Simulation summary

* rhombohedral GeSiC2 in R3m, No. 160, under biaxial strain of -0.5% in the (11-20) plane: PET-OMAD-S (machine-learned potential) energy relative to the unstrained cell 0.853 meV/atom, mean in-plane stress, positive in tension -2.458 GPa
* B4N3P in Pmm2: LDA hole mass (harmonic mean over directions) 0.450 m_e
* orthorhombic Fe5Co4Ni in Cmmm, No. 65, under biaxial strain of +1.6% in the (001) plane: RPBE net moment 2.15 μB per atom [lab value: unstrained Fe5Co4Ni (alloy, Im-3m): saturation moment per atom = 2.126 μB (300 K, VSM saturation at room temperature)]
* rhombohedral AlInO3 in R-3c, No. 167: SevenNet-0 (machine-learned potential) (remark: without LO-TO splitting) top optical phonon 654 cm⁻¹
* WMo in P2/m: PBEsol shortest distance from Mo to its first shell of neighbours 2.715 Å, longest distance from Mo to its first shell of neighbours 2.726 Å
* rhombohedral Si3C in R3m, No. 160: PBE+D3(BJ) lowest optical phonon at the zone centre (negative if imaginary) 145.3 cm⁻¹
* trigonal HfSSe in P3m1, No. 156: r²SCAN calculated smallest direct gap 1.904 eV
* monoclinic La2GaAlO6 in C2/m, No. 12, under biaxial strain of +1% in the (001) plane: LDA longest distance from Al to its first shell of neighbours 1.896 Å, strain normal to the (001) plane -0.621 %